Calculated properties

When lead monoselenide (I-43m, cubic) is calculated with r2SCAN+rVV10, the photon energy at which the absorption coefficient reaches 10 μm⁻¹ is 2.425 eV, the reflectance at 589 nm is 21.36 %, the refractive index at 589 nm is 2.719, the extinction coefficient at 589 nm is 0.012, the refractive index at 193 nm is 0.606 and the extinction coefficient at 193 nm is 1.824. In the lab, PbSe (Fm-3m) shows a refractive index of 4.49 (at 25000 nm).

We ran PBEsol on LaSnSbO6 (P-31m) and found that its mh* (harmonic average over directions) is 2.356 mₑ and its total energy with respect to the P312-ordered phase is 35.92 meV/atom.

When C20H12N4S4 (C2/c) (at 2 GPa) is calculated with LDA, the cell volume per atom is 9.2 Å³/atom. Experiment gives C20H12N4S4 (C2/c) at ambient pressure a volume of 11.37 Å³/atom (293 K, diffraction).

We ran SCAN on full-Heusler TiFe2Si and found that its cell volume per atom is 11.3 Å³/atom.

We ran r²SCAN on MnFeCo2Ni4 (Pmm2, orthorhombic) and found that its cell volume per atom is 11.1 Å³/atom.

We ran r²SCAN on RuIr3O8 (Immm) (-3% biaxial strain in the (100) plane) and found that its DOS within ~0.4 eV of EF is 0.436 states/eV per atom and its mean in-plane stress σ∥ (positive = tensile) is -16.33 GPa.

We ran r²SCAN on Ru4Ni3 (I4/mmm, tetragonal) and found that its cell volume per atom is 12.4 Å³/atom.

When RhInCu2 (Pmm2, orthorhombic) is calculated with PBEsol, the Debye temperature ΘD from the average sound velocity is 322.8 K.

We ran PET-MAD-S 1.6 (machine-learned potential) on HfSiC2 (P-4m2) (remark: without LO-TO splitting) and found that its highest phonon wavenumber at q = 0 (without LO–TO splitting) is 746 cm⁻¹.

When Sr2CdH6 (P-3m1, trigonal) (in the unit cell of Sr2MgH6) is calculated with PBEsol, the computed band gap is 0.72 eV.

We ran r2SCAN+rVV10 on Hf2ZrNi4Ge2Si2 (Immm, orthorhombic) and found that its E_f is -0.86 eV per atom.

We ran r²SCAN on Hf3PdNi2 (P4/mmm, tetragonal) (remark: doubtful) and found that its lattice parameter c is 9.776 Å.

We ran PET-MAD-S 1.6 (machine-learned potential) on Ba2Ca2SbBiSe (I4mm, tetragonal) (remark: without LO-TO splitting) and found that its highest phonon wavenumber at q = 0 (without LO–TO splitting) is 333 cm⁻¹.

When Ga4Si2TeSe (I-4) (at 4 GPa) is calculated with HSE06, the relative volume change is -5.740 %.

We ran GW (G₀W₀@r2SCAN) on RbNCO (R3m, rhombohedral) (in the unit cell of KNCO) and found that its computed smallest valence-to-conduction band gap at the same k-point is 7.982 eV.

We ran r²SCAN on B2Al3N3P2 (R3m) and found that its DOS within ~0.2 eV of EF is 0.092 states/eV per atom.